Computed values

Fe<sub>4</sub>Al<sub>3</sub> in I4/mmm; r2SCAN; atomic volume: 12.7 A^3/atom
YSeCl in Pmmn; SevenNet-0+D3(BJ) (machine-learned potential); atomic volume: 27.8 A^3/atom
MgCd<sub>7</sub>O<sub>8</sub> in Cm; SevenNet-l3i5 (machine-learned potential); atomic volume: 16.4 A^3/atom
NpRu<sub>2</sub>Si<sub>2</sub> in I4/mmm; PET-OMat-S (machine-learned potential); atomic volume: 16.7 A^3/atom; vs experimental value: volume 16.33 Å³/atom (diffraction)